DFT results

NiMoP2 (No. 194) was studied in HISS, where its cell volume per atom equals 13 Å3/atom.

HgSnAs2 (No. 122) was studied in LDA, where its cell volume per atom equals 27 Å3/atom.

Na2SiSeO6 (R3) was studied in r2SCAN, where its cell volume per atom equals 11 Å3/atom.

Within HSE06, Nb6C2N (No. 149) is found to have a cell volume per atom of 14 Å3/atom.

BaTiN2 (No. 122) was studied in PBEsol, where its cell volume per atom equals 17 Å3/atom.

Within vdW-DF2, LaYSbO2 (No. 107) is found to have a cell volume per atom of 23 Å3/atom.

Sc6TaNbO2 (No. 225) was studied in optB88-vdW, where its cell volume per atom equals 17 Å3/atom.

VCrNi8 (No. 83) was studied in optB86b-vdW, where its cell volume per atom equals 11 Å3/atom.

Within HSE06, Li6PN (No. 164) (2 + 2 superlattice) is found to have a cell volume per atom of 12 Å3/atom.

BaPbSe2 (R-3m) was studied in optB88-vdW, where its cell volume per atom equals 34 Å3/atom.

Within r2SCAN+D4, Na2CdBr4 (Cmmm) is found to have a cell volume per atom of 29 Å3/atom.

CsLaS2O8 (P-3m1) was studied in HSE06, where its cell volume per atom equals 20 Å3/atom. In experiments on CsLaS2O8 (P21/c), the volume is 15.53 Å³/atom (diffraction).

Sr2RuGa (R3m) (at 3 GPa) was studied in r2SCAN, where its cell volume per atom equals 30 Å3/atom.

Within PBEsol, AlGa3N2Sb2 (No. 156) is found to have a cell volume per atom of 18 Å3/atom.

Within BLYP, Ba2TaO4 (No. 139) (at 4 GPa) is found to have a cell volume per atom of 16 Å3/atom.

Within PBEsol, TiV2SiC4 (No. 156) is found to have a cell volume per atom of 11 Å3/atom.

Within PBEsol, In3Ga4P6As (No. 160) (+3% biaxial strain in the (0001) plane) is found to have a cell volume per atom of 24 Å3/atom.

Within HISS, MgHfIrRh (No. 216) is found to have a cell volume per atom of 16 Å3/atom.

NaLiSe (No. 166) was studied in MACE-MPA-0 (machine-learned potential), where its cell volume per atom equals 21 Å3/atom.

Ca4Au4Bi3As (No. 44) was studied in HSE06, where its cell volume per atom equals 26 Å3/atom.

AgCu3Al2 (No. 156) was studied in r2SCAN-L, where its cell volume per atom equals 14 Å3/atom.

magnesium metasilicate (No. 155) was studied in rigid-ion Morse (force field), where its cell volume per atom equals 9 Å3/atom. Experiment gives MgSiO3 (Pbca) a volume of 10.41 Å³/atom (diffraction).

Within PET-MAD-S 1.6 (machine-learned potential), zinc tin nitride (No. 160) is found to have a cell volume per atom of 14 Å3/atom.

LaAuIn5 (No. 123) was studied in HSE06, where its cell volume per atom equals 26 Å3/atom.

tantalum pentoxide (No. 59) was studied in PET-MAD-S 1.6 (machine-learned potential), where its cell volume per atom equals 14 Å3/atom. As measured, Ta2O5 (Pmmm) has a volume of 12.73 Å³/atom (diffraction).

Y3Hf2ZrP6 (No. 12) was studied in r2SCAN, where its cell volume per atom equals 20 Å3/atom.

Within r2SCAN, CaSbO2Cl (No. 11) is found to have a cell volume per atom of 19 Å3/atom.

Within PBEsol, cesium hydrosulfide (No. 11) is found to have a cell volume per atom of 29 Å3/atom.

Hf2ZrNb6Mo3 (No. 65) was studied in PBEsol, where its cell volume per atom equals 18 Å3/atom.

SrPd4Ag (No. 216) was studied in r2SCAN, where its cell volume per atom equals 18 Å3/atom.

Within PBEsol, RbKCaSnO4 (P2/m) (-1.5% biaxial strain in the (001) plane) is found to have a cell volume per atom of 15 Å3/atom.

GaAl2P2Sb (No. 119) (at 4 GPa) was studied in PBEsol+D3, where its cell volume per atom equals 22 Å3/atom.